Computed values

We ran DFT (PBE) on FeGa$_3$ (P4$_2$/mnm) (biaxially strained by +2% in the (001) plane) and found that its harmonic average of the effective mass of holes over crystal directions is 0.911 m0, its energy relative to the unstrained structure is 6.951 meV/atom and its mean in-plane stress σ$_∥$ (positive = tensile) is 3.370 GPa. When wurtzite BP (P63mc) is calculated with HSE06@PBE, the calculated minimum direct energy gap is 3.600 eV. Measurements on BP (F-43m) find a smallest direct gap of 4.25 eV (film, photo- and electroreflectance). We ran HSE06 hybrid DFT on YScGaN$_3$ (P3m1) and found that its calculated electronic band gap is 1.8 eV. We ran DFT (PBEsol) on PtCuTi (F$\bar{4}$3m) and found that its lowest optical phonon frequency at Γ (imaginary shown as negative) is 130.8 1/cm. When ordered CdSn$_3$S$_{0.5}$Se$_{2.5}$Te (Pm) (using the Sn$_6$Ge$_2$SSe$_5$Te$_2$ cell parameters) is calculated with PW91, the harmonic average of the effective mass of holes over crystal directions is 0.522 m0. We ran DFT (PBEsol) on Nb$_2$MoSi$_6$ (Immm) and found that its N(E) within ~0.2 eV of E$_F$ is 0.300 states/eV per atom. We ran rigid-ion Morse (force field) on Ca$_2$GeO$_4$ (P$\bar{3}$m1) and found that its cell volume per atom is 14 A^3/atom. As measured, Ca2GeO4 (Pnma) has a volume of 14.46 Å³/atom (295 K, diffraction). When corundum V$_2$O$_3$ is calculated with RPBE (remark: doubtful: it includes the strain energy of another functional's geometry), the E$_{form}$ is -2.0 eV per atom. Experiment gives V2O3 (R-3c) a formation enthalpy of -1219.6 kJ/mol (rhombohedral, 298 K). When cubic perovskite KNiF$_3$ is calculated with DFT (PBE) (remark: doubtful), the cell volume per atom is 13 A^3/atom. When Sn2WMoS8 (Pmm2) (-3% uniaxial strain along [100]) is calculated with r2SCAN+rVV10, the N(E) within ~0.4 eV of E$_F$ is 0.324 states/eV per atom. When ordered In$_{0.5}$Al$_{0.5}$N (Pmc2$_1$) is calculated with DFT (PBE), the calculated electronic band gap is 1.3 eV. Experimentally, In0.5Al0.5N (alloy, wurtzite, P63mc) has an optical gap of 2.56 eV (film, sputtered on sapphire, degenerate n-type 10^20-10^21 cm-3, Burstein-Moss shifted). When AuAgIn$_3$ (C2) is calculated with DFT (PBEsol), the N(E) within ~0.2 eV of E$_F$ is 0.399 states/eV per atom. When ZnGeSi₂P₄ (I4̄) is calculated with PET-OMat-S (machine-learned potential), the cell volume per atom is 20 A^3/atom. We ran DFT (PBE) on FeCoB$_2$ (Pmn2$_1$) (biaxially strained by -0.5% in the (010) plane) and found that its maximum distance from Fe to its first-shell neighbors is 2.155 Å and its relative change in the (010) interplanar spacing is 0.600 %. We ran r2SCAN meta-GGA on TiMo (Pm$\bar{3}$m) and found that its cell volume per atom is 16 A^3/atom. We ran r2SCAN meta-GGA on Ca$_2$LaCP (P4mm) (under 4 GPa) (remark: doubtful: the cell's symmetry or starting geometry may have kept it from a lower structure) and found that its N(E) within ~0.2 eV of E$_F$ is 0.252 states/eV per atom. When LaPt$_2$B$_2$C (I4/mmm) is calculated with DFT (PBEsol), the calculated electronic band gap is 0.0 eV. In the lab, it shows a band gap of 0 eV (LuNi2B2C type, a metal, no gap). When Zr$_3$Sn (Fm$\bar{3}$m) is calculated with r2SCAN meta-GGA, the N(E) within ~0.2 eV of E$_F$ is 1.505 states/eV per atom and the average electron speed at the Fermi level is 2.278 10⁵ m/s. When Si$_2$GeO$_6$ (C222) is calculated with r2SCAN meta-GGA, the conduction-band effective mass is 0.53 m0. We ran HSE06@PBE on ordered Ge$_{1.5}$Si$_{1.5}$N$_4$ (Cc) (+3% (001) biaxial strain, out-of-plane dimension fixed) and found that its calculated electronic band gap is 3.9 eV. We ran DFT-LDA on Cr$_5$Te$_8$ (C2/m) and found that its net spin moment is 0.6 Bohr magnetons per atom. Experimentally, CrTe1.6 (alloy, C2/m) has a saturation moment per atom of 0.9231 μB (saturation magnetization). When ordered Sc$_{0.5}$Al$_{0.5}$N (C2/m) is calculated with DFT-LDA, the ⟨d⟩ from the Al site to its 6 NNs is 2.093 Å. When YGaAl$_4$N$_6$ (Cm) is calculated with DFT (PBEsol), the unit cell dimension a is 11.76 Å, the unit cell dimension b is 3.225 Å, the cell parameter along the c axis is 7.606 Å, the crystallographic density D$_x$ is 4.148 g/cc, the average nearest-neighbor distance ⟨d$_{NN}$⟩ is 1.919 Å and the β (conventional cell) is 103.4 degrees. When ZnNiTi2O6 (R3) is calculated with PET-OMat-S (machine-learned potential), the lowest optical phonon frequency at Γ (imaginary shown as negative) is 132.5 1/cm.